Simulation summary

Task: estimate the DFT-HSE06 result for monoclinic Li4SnGeO6 in C2.
Answer: theoretical band gap Eg 5.59 eV

Task: estimate the DFT-HSE06 result for orthorhombic NaFe(PO4)F in Pbcn.
Answer: theoretical band gap Eg 3.78 eV

Q: What does DFT-HSE06 give for GdPoI in Pmmn?
A: The theoretical band gap Eg is 1.65 eV.

Task: estimate the DFT-HSE06 result for Ag2ScCl5 in Cmcm.
Answer: theoretical band gap Eg 4.06 eV

Q: What does DFT-HSE06 give for Ba2AgP in R3m?
A: The theoretical band gap Eg is 1.18 eV.

Q: What does r2SCAN+U give for orthorhombic TlCr2OsO8 in Cmmm?
A: The theoretical band gap Eg is 0.00 eV.

Task: estimate the DFT-HSE06 result for tetragonal Na2PtBr4 in I4/mmm.
Answer: theoretical band gap Eg 2.70 eV

Task: estimate the DFT-HSE06 result for tetragonal La2MgCu4Si3 in P-4m2.
Answer: theoretical band gap Eg 0.00 eV

Task: estimate the DFT-HSE06 result for monoclinic C16H13Br2ClN2O3 in P2_1.
Answer: theoretical band gap Eg 4.40 eV

Q: What does r2SCAN+rVV10 give for orthorhombic Y10SiSb5 in Pmc2_1?
A: The theoretical band gap Eg is 0.00 eV.

Q: What does DFT-HSE06 give for tetragonal Cs3Tl2I2Br5 in I4/mmm?
A: The theoretical band gap Eg is 0.00 eV.

Q: What does DFT-HSE06 give for tetragonal PuIF in P4/nmm?
A: The theoretical band gap Eg is 0.63 eV.

Q: What does r2SCAN+U+rVV10 give for monoclinic Sn2WF8 in C2/m?
A: The theoretical band gap Eg is 2.19 eV.

Q: What does DFT-HSE06 give for tetragonal Mn3In4Cl10 in I4/mmm?
A: The theoretical band gap Eg is 4.01 eV.

Q: What does DFT-r2SCAN give for tetragonal YAu2Ge2 in I4/mmm?
A: The theoretical band gap Eg is 0.00 eV.

Task: estimate the DFT-HSE06 result for Ba2LaTaO6 in Fm-3m.
Answer: theoretical band gap Eg 4.97 eV

Q: What does DFT-HSE06 give for monoclinic K3Al(PO4)2 in C2/m?
A: The theoretical band gap Eg is 7.03 eV.

Task: estimate the DFT-r2SCAN result for tetragonal Ru2AlB2 in I4/mmm.
Answer: theoretical band gap Eg 0.00 eV

Task: estimate the DFT-HSE06 result for monoclinic Na2Ag3Br8 in C2/m.
Answer: theoretical band gap Eg 0.00 eV

Q: What does DFT-HSE06 give for tetragonal In3Bi in P4/mmm?
A: The theoretical band gap Eg is 0.00 eV.

Task: estimate the DFT-r2SCAN result for monoclinic Na2BePH in P2_1/m.
Answer: theoretical band gap Eg 2.14 eV

Q: What does DFT-HSE06 give for triclinic CsCd2MnBr8 in P-1?
A: The theoretical band gap Eg is 0.94 eV.

Task: estimate the DFT-r2SCAN result for tetragonal BaMn2C2 in I4/mmm.
Answer: theoretical band gap Eg 0.00 eV

In experiments on Zr0.5Ti0.5O2 (alloy, Pbcn), the band gap is 3.65 eV (diffuse reflectance at room temperature).
Q: What does DFT-HSE06 give for monoclinic ordered Zr0.5Ti0.5O2 in P2/c?
A: The theoretical band gap Eg is 4.75 eV.